Simulation summary

1. Co$_{4}$CaB$_{4}$ [P4$_{2}$/n]: r²SCAN compression modulus 209 GPa
2. Hg$_{3}$Rb$_{2}$Se$_{4}$ [Ibam]: PBE computed direct gap E$_{g}$^dir 1.14 eV
3. NbMoF6 [P4/mmm]: r2SCAN+U atomic volume 17.6 A^3/atom
4. NaNi2F6 [Pmn21]: r2SCAN+U theoretical density 4.03 g/cm3, E$_{hull}$ (compound itself excluded from the hull) 44 meV per atom, DOS at the Fermi level 0.16 per eV per atom
5. Rb4MnSe3 [Cc]: PBE theoretical density 2.97 g/cm3, E$_{hull}$ (compound itself excluded from the hull) 124 meV per atom, E$_{coh}$ per atom 2.74 eV atom⁻¹
6. NaBaBi [F-43m]: PBE atomic volume 43.8 A^3/atom [observed: NaBaBi (P-62m): volume 36.16 Å³/atom (diffraction)]
7. WGd$_{2}$O$_{6}$ [Ccce]: r2SCAN+rVV10 computed direct gap E$_{g}$^dir 3.32 eV
8. MoFe$_{4}$Li$_{3}$O$_{8}$ [C2/m]: r2SCAN+U (remark: the magnetic order is undecided) net spin moment 0.06 μB per atom